Simulation summary

Within hybrid DFT (HSE06), Na2PbGeSe4 (No. 8) (+0.75% biaxial strain parallel to (010)) is found to have a theoretical band-gap energy of 2.15 eV.

SrLaSi2 (Pmc21) was studied in DFT (PBEsol), where its theoretical band-gap energy equals 0.00 eV.

Within DFT (PBEsol), Ta2Se3 (No. 11) (-1.2% biaxial strain parallel to (100)) is found to have a theoretical band-gap energy of 0.00 eV.

HfTiRu2 (Fm-3m) (+2.4% biaxial strain in the (001) plane) was studied in DFT (PBEsol), where its theoretical band-gap energy equals 0.00 eV.

BiSeI (No. 11) was studied in DD-PBE0, where its theoretical band-gap energy equals 1.89 eV. Experiment gives BiSeI (Pnma) an optical gap of 1.32 eV (light polarised E perpendicular to c).

Within hybrid DFT (HSE06), LaCuSe2 (No. 166) is found to have a theoretical band-gap energy of 2.99 eV.

WRu3Si4 (R3) was studied in r2SCAN+D3(BJ), where its theoretical band-gap energy equals 0.00 eV.

Within CAM-B3LYP, 1T-HfSe2 (P-3m1) (-1.5% uniaxial strain along [11-20]) is found to have a theoretical band-gap energy of 3.52 eV. As measured, unstrained HfSe2 (P-3m1) has a band gap of 1.0 eV (295 K, scanning tunnelling spectroscopy).

Within HSE12, GaAl2BAs4 (No. 160) is found to have a theoretical band-gap energy of 1.11 eV.

Cu2ZnSnS4 (I-4) (+1% uniaxial strain along [001]) was studied in GW (G0W0@r2SCAN), where its theoretical band-gap energy equals 0.85 eV.

Within SCAN, Hg4SSeTe2 (Amm2) is found to have a theoretical band-gap energy of 0.00 eV.

AuCuF6 (No. 148) was studied in HISS, where its theoretical band-gap energy equals 1.08 eV.

Al5NP3Sb (No. 8) was studied in LAK, where its theoretical band-gap energy equals 0.00 eV.

CuIn2PSe2 (No. 119) (under 8 GPa) was studied in WC (remark: doubtful: the gap is so narrow that the bands may be crossed or inverted), where its theoretical band-gap energy equals 0.10 eV.

Within DFT (PBEsol), Sc3Zn2Ga (No. 123) is found to have a theoretical band-gap energy of 0.00 eV.

Within WC, antiperovskite Ni3InC is found to have a theoretical band-gap energy of 0.00 eV.

HgTe (C222) was studied in PBEsol+D3(BJ), where its theoretical band-gap energy equals 0.00 eV. Measurements on HgTe (zincblende, F-43m) find a band gap of 0.0 eV (298 K, zero-gap, direct).

Within hybrid DFT (HSE06), anatase TiO2 is found to have a theoretical band-gap energy of 3.62 eV. In the lab, TiO2 (I41/amd) shows a band gap of 3.2 eV (anatase).

CaLaGaSi (No. 38) was studied in HSE03, where its theoretical band-gap energy equals 0.00 eV.

ordered Ge0.25Si0.75 (No. 115) was studied in r2SCANh, where its theoretical band-gap energy equals 1.13 eV.

Within evGW@r2SCAN, Li2PbGeSeS3 (No. 8) (remark: doubtful: the result may have an error that comes from the set-up or the analysis) is found to have a theoretical band-gap energy of 2.84 eV.

Within TASK, ScGaAl2N4 (No. 65) (under 4 GPa) is found to have a theoretical band-gap energy of 3.08 eV.

Within HISS+SOC, RuPd3 (Pm-3m) is found to have a theoretical band-gap energy of 0.00 eV.

WO3 (No. 129) was studied in hybrid DFT (HSE06), where its theoretical band-gap energy equals 1.76 eV. In experiments on WO3 (P21/c), the band gap is 2.7 eV (indirect).